crystal, symmetry, system, functional, remark, result, expt.
LiMgIr4Sn4, "Pmm2, orthorhombic", (001) in-plane biaxial strain of +1.5%, BLYP, -, calculated bandgap energy 0.00 eV, -
TiCuSi, P63/mmc, -, SevenNet-0 (machine-learned potential), without LO-TO splitting, highest phonon wavenumber at q = 0 (without LO–TO splitting) 326 cm-1, -
Ni3AgCu2Sb2, R3m, -, HSE, doubtful: it includes the strain energy of another functional's geometry, enthalpy of formation 0.00 eV atom⁻¹, -
La6Sn3S2, "I4/mmm, tetragonal", -, HSE, -, calculated bandgap energy 0.00 eV, -
Ni5Ir, "P4/mmm, tetragonal", -, r²SCAN, -, enthalpy of formation 0.05 eV atom⁻¹, -
MgNbCo4Ga2, "P4/mmm, tetragonal", -, MACE-MPA-0 (machine-learned potential), -, enthalpy of formation -0.24 eV atom⁻¹, -
Hf2ReS3Se3, "Cm, monoclinic", "+1% biaxial strain parallel to (001), zero out-of-plane strain", HSE06+D3(BJ), -, calculated bandgap energy 0.00 eV, -
ordered CuSn0.5Si0.5P2, "Fmm2, orthorhombic", -, r²SCAN, -, volume per atom 19.3 A^3/atom, -
CaNi2AlIn, "I-4m2, tetragonal", -, MACE-MPA-0 (machine-learned potential), -, enthalpy of formation -0.27 eV atom⁻¹, -
Sc3Sn, "Pm-3m, cubic", -, r²SCAN, -, bulk modulus 67 GPa, -
La3TiSb5, "P6_3/mcm, hexagonal", "ε_[11-20] = -3%, uniaxial", PET-OMAD-S (machine-learned potential), -, total energy per atom referenced to zero strain 4.855 meV per atom; σ_uniaxial (tensile > 0) -2.090 GPa, -
Ag2FeCuP2O8, "P-4, tetragonal", cell parameters taken from Ag2FeCuAs2O8, AM05, -, density of states N(E) averaged over approximately EF ± 0.4 eV 0.267 states/eV per atom; spin polarization P close to the Fermi level -81.67 %; largest atomic spin magnetic moment 3.713 μ_B, -
Ca2CrO3Cl, "P4/nmm, tetragonal", -, r²SCAN+rVV10, -, bulk modulus 87 GPa, -
TiMnSe4, "P2/m, monoclinic", -, HSE, -, net magnetization 0.51 Bohr magnetons per atom, -
Cr7Ru, I4/mmm, -, optB86b-vdW+SOC, "doubtful: a missing or small moment may come from starting with too little spin, or none", net magnetization 0.00 Bohr magnetons per atom, -
Sc4CuSeS2, "P2/m, monoclinic", -, MACE-MPA-0 (machine-learned potential), -, enthalpy of formation -1.36 eV atom⁻¹, -
Zr2Ti4GeAs2, "Amm2, orthorhombic", (001) in-plane biaxial strain of +1%, PET-MAD-S 1.6 (machine-learned potential), -, volume per atom 17.9 A^3/atom, -
LaAuSeSO8, "P3m1, trigonal", -, TPSSh, -, calculated bandgap energy 2.57 eV, -
SnS2, -, freestanding sheet, rev-vdW-DF2, -, EA 5.72 eV, -
SrIrPb, P4/nmm, at 4 GPa, r²SCAN, -, volume per atom 24.9 A^3/atom, -
Nb4Ru4CN3, "I4mm, tetragonal", -, rev-vdW-DF2, -, density of states N(E) averaged over approximately EF ± 0.4 eV 0.686 states/eV per atom, -
Au4In3Sn3, "P3m1, trigonal", -, GGA-PBEsol, -, enthalpy of formation -0.22 eV atom⁻¹, -
TiTaFeNi, F-43m, -, GGA-PBEsol, -, elastic-constant Debye temperature TD 246.8 K, -
LiAlTe2, "I-42d, tetragonal", -, GGA-PBEsol, -, volume per atom 29.5 A^3/atom, -
CrPd6In, "P4/mmm, tetragonal", "ε_[100] = +1.5%, uniaxial", GAM, -, net magnetization 0.00 Bohr magnetons per atom, -
PdCu4, P42/m, +2.4% biaxial strain in the (001) plane, r²SCAN, -, volume per atom 12.4 A^3/atom, unstrained PdCu4 (P42/m): volume = 12.44 Å³/atom (diffraction)
FePd, "R-3m, rhombohedral", -, MEAM (force field), -, bulk modulus 169 GPa, -
PtTi4Al5, P4/m, +1.2% uniaxial strain along [001], EAM (force field), doubtful: it relaxed to a cell whose proportions differ from the given one's by over 8%, total energy per atom referenced to zero strain 0.535 meV per atom; σ_uniaxial (tensile > 0) 0.806 GPa, -
Co5Al6, "Immm, orthorhombic", "ε_[100] = +0.8%, uniaxial", HSE12s, -, calculated bandgap energy 0.00 eV, -
alpha-SnSe, "Pnma, orthorhombic", sheared by +2.4% between the [100] and [010] axes, r²SCAN+rVV10, -, harmonic average of the effective mass of holes over crystal directions 0.317 m_0; median photon energy of the optical transitions 3.126 eV; total energy per atom referenced to zero strain 0.807 meV per atom; shear stress component 0.394 GPa, unstrained SnSe (Pnma): hole mass = 0.35 m_e (photoemission)
BaNb5O8, "P4/m, tetragonal", -, GGA-PBEsol, -, single-crystal elastic constant C33 537.7 GPa; single-crystal elastic constant C44 81.08 GPa; Poisson's ratio (Voigt–Reuss–Hill average) 0.279; longitudinal sound speed in the polycrystalline material 6.805 km s⁻¹; shear sound speed (polycrystalline) 3.767 km s⁻¹; elastic-constant Debye temperature TD 536.1 K, -
ScPt5Pb2, "I4/mmm, tetragonal", -, PET-OMAD-S (machine-learned potential), without LO-TO splitting, highest phonon wavenumber at q = 0 (without LO–TO splitting) 236 cm-1, -